With LDA+SOC, we obtain for L12 TiZn3 (Pm-3m) an electronic DOS in a window of about ±0.2 eV centered on the Fermi energy of 0.773 states/eV per atom and a ⟨v_F⟩ of 3.611 10⁵ m/s. With PBE+D3(BJ), we obtain for TiSnS3Se (P3m1) (remark: doubtful: the gap is so narrow that the bands may be crossed or inverted) a calculated VBM–CBM gap of 0.1 eV. When unstrained Cs3TiF7 (P4/mbm) is measured, the volume is 20.60 Å³/atom (diffraction). Calculations on Cs3TiF7 (P4/mbm) (+2.4% biaxial strain in the (001) plane) with PBE yield a mean atomic volume of 22 Å³ per atom. Calculations on InGaAsSb (Pmm2) (on the lattice of InGaPSb) with PBE (remark: without LO-TO splitting) yield a highest Γ-point phonon frequency of 229 cm-1. Calculations on Pb2ZrTiO6 (P4mm) with LDA yield a harmonic average of the effective mass of holes over crystal directions of 0.491 m_0. With r2SCAN, we obtain for D022 NbPd3 (+1.6% biaxial strain in the (100) plane) an electronic DOS in a window of about ±0.2 eV centered on the Fermi energy of 0.456 states/eV per atom, a ⟨v_F⟩ of 4.745 10⁵ m/s, a strain energy of 5.303 meV/atom and an average in-plane stress (tensile positive) of 3.409 GPa. Measurements on Si (Fd-3m) at ambient pressure find a smallest direct gap of 3.4 eV (298 K, at Γ). Calculations on Si (at 8 GPa) with HSE06 yield a calculated E_g^dir of 3.375 eV. When unstrained GaN (P63mc) is measured, the volume is 11.52 Å³/atom (diffraction). Calculations on GaN (+1% biaxial strain in the (0001) plane) with PBEsol+D3(BJ) yield a mean atomic volume of 12 Å³ per atom. Experimentally, SiC (moissanite (hexagonal), P63mc) has a density of 3.2 g/cm³. With PBE, we obtain for SiC (P3m1) a density of 3.174 g/cm3, a nearest-neighbor distance averaged over all atoms of 1.894 angstrom, a unit-cell parameter a of 3.093 angstrom, a c-axis lattice parameter of 12.65 angstrom and a minimum distance from Si to any other atom of 1.893 angstrom. With rVV10, we obtain for W2SeTe3 (P3m1) (+3.6% biaxial strain in the (0001) plane) a strain energy of 29.23 meV/atom and an average in-plane stress (tensile positive) of 4.898 GPa. Calculations on La3Mn3Al2C2 (P-4m2) (at 4 GPa) with LDA yield an electronic DOS in a window of about ±0.2 eV centered on the Fermi energy of 0.847 states/eV per atom, a near-E_F spin polarization of 5.47 % and a largest on-site spin moment of 2.870 μB. Calculations on a sheet of MoTe2 with HSE06 yield a calculated VBM–CBM gap of 1.6 eV. Calculations on SnGe5Si2 (R3m) with PBE yield a mean atomic volume of 24 Å³ per atom. Calculations on CdMnTiO4 (Imma) with PBE+U yield a mean atomic volume of 13 Å³ per atom. With rev-vdW-DF2, we obtain for Pb2SSe (Amm2) a harmonic average of the effective mass of holes over crystal directions of 0.221 m_0. Experimentally, AuBr (I41/amd) has a volume of 27.85 Å³/atom (diffraction). Calculations on AuBr (Fm-3m) with PET-MAD-S 1.6 (machine-learned potential) yield a mean atomic volume of 24 Å³ per atom. In experiments on Nb2O5 (phase not stated), the band gap is 3.4 eV (approximate). With PBE, we obtain for Nb2O5 (C2/m) a calculated VBM–CBM gap of 2.6 eV. Calculations on AlSb (Cmcm) (+1.5% uniaxial strain along [010]) with PBEsol yield a maximum first-shell bond length around antimony of 2.844 angstrom and a mean ε_trans of -0.321 %. In the lab, CuS (P63/mmc) shows a volume of 16.82 Å³/atom (55 K, diffraction). Calculations on CuS (P42/mmc) with PET-MAD-S 1.6 (machine-learned potential) yield a mean atomic volume of 18 Å³ per atom. Calculations on Sn2GeSi5 (Cm) (+0.8% uniaxial strain along [001]) with PBEsol yield a unit-cell parameter a of 8.057 angstrom, a cell parameter along the b axis of 8.115 angstrom, a c-axis lattice parameter of 5.788 angstrom, a density of 3.953 g/cm3, a nearest-neighbor distance averaged over all atoms of 2.445 angstrom and a shortest bond length from Sn to its first coordination sphere of 2.555 angstrom. Calculations on La2FeAlO6 (I4/m) (-1.5% biaxial strain in the (110) plane) with PBE (remark: doubtful: the cells may be in different spin or electronic states, so their differences needn't come from the stated change) yield a mean atomic volume of 11 Å³ per atom. Calculations on InBNP (P3m1) (-0.8% biaxial strain in the (0001) plane) with PBE+D3 yield a strain energy of 1.636 meV/atom and an average in-plane stress (tensile positive) of -2.401 GPa. Calculations on TlNaCl2 (P4/mmm) with PBEsol yield a low-frequency dielectric constant of 36. With r2SCAN, we obtain for In2GaAl3N3As3 (Cm) a calculated VBM–CBM gap of 0.0 eV. With PBE, we obtain for Mn2CoAgSb2 (R3m) a net spin moment of 1.3 μ_B/atom. Calculations on cubic PbTiO3 (Pm-3m) (at 12 GPa) with WC (remark: doubtful) yield an electron band mass of 0.62 m_0. With LDA, we obtain for Ga2AlNAs2 (P3m1) an electronic DOS in a window of about ±0.2 eV centered on the Fermi energy of 0.104 states/eV per atom. With PBEsol, we obtain for CoNbO2S2 (Pm) (at 8 GPa) a calculated VBM–CBM gap of 0.2 eV. Calculations on W2ReO9 (P-3m1) with MACE-MPA-0 (machine-learned potential) yield a lowest zone-centre optic mode frequency (negative when imaginary) of 74.12 cm-1. As measured, Si3N4 (P63/m) has a volume of 10.40 Å³/atom (295 K, diffraction). With GFN1-xTB (tight binding), we obtain for willemite-II Si3N4 a mean atomic volume of 10 Å³ per atom. With PBE, we obtain for LaB6 (Pm-3m) a lowest zone-centre optic mode frequency (negative when imaginary) of 180.9 cm-1. With PBEsol, we obtain for KLaHf2S6 (P4/mmm) a ΔE_f of -1.6 eV per atom.